Simulation summary

- copper titanium sulfide Cu₄TiS₄ [I4̄2m, tetragonal]: DFT (r2SCAN) theoretical bandgap 1.59 eV
- SrPd₂Al₅ intermetallic [Immm, orthorhombic], (011) surface plane: DFT (r2SCAN) surface energy σ 1.31 J/m^2
- Sc7Ge2Te2 [Imm2]: r²SCAN+rVV10 magnetization M 0.00 Bohr magnetons per atom
- γ-Ca2SiO4 [Pnma]: r²SCAN+rVV10 bulk modulus K 102 GPa [measured: Ca2SiO4 (P21/c): bulk modulus = 103 GPa (powder)]
- Cd4Te3Se [Pmm2]: HSE06+D3 cell volume per atom 31.9 Å³ per atom
- N₂O₂S₄ [P1̄, triclinic]: hybrid DFT (HSE06) theoretical bandgap 2.87 eV
- Ta₃Ni₇ intermetallic [P1̄, triclinic], (3̄21) surface plane, no spin: DFT (r2SCAN) surface energy σ 2.66 J/m^2
- K₃NO₄ [Pnma, orthorhombic]: hybrid DFT (HSE06) magnetization M 0.00 Bohr magnetons per atom
- Sc₅Rh₂In₄ intermetallic [Pbam, orthorhombic], (111) surface plane: DFT (r2SCAN) work function 3.59 eV
- europium germanide Eu₃Ge₅ [Cmcm, orthorhombic]: DFT (r2SCAN) formation enthalpy -0.68 eV per atom
- scandium tantalum boride Sc₂TaB₆ [P6/mmm, hexagonal]: r²SCAN+rVV10 cell volume per atom 9.5 Å³ per atom
- magnesium niobium oxide Mg₃Nb₆O₁₁ [P3̄m1, trigonal]: a fit to the RPA's screening (on r²SCAN's bands) inverse screening length μ 1.41 Å⁻¹